We ran WC on cubic TiH2 ([111] axis strained uniaxially by -2.4%) and found that its computed band gap is 0.00 eV. In experiments on unstrained TiH2 (Fm-3m), the band gap is 0 eV (metallic, no gap).

We ran LDA on diamond-cubic Ge and found that its computed band gap is 0.29 eV.